First-principles data

## CaAl2Si2-type BaMg2As2
r²SCAN results
E_f: -1.15 eV/atom

## ordered Hf0.5Ti0.5O2 (space group #14)
r²SCAN results
E_f: -3.52 eV/atom
experiment: HfTiO4 (orthorhombic alpha-PbO2 type, disordered, Pbcn): formation enthalpy -2034 kJ/mol, or -3.513 eV/atom (powder, 298 K, oxide-melt solution calorimetry with tabulated oxide enthalpies)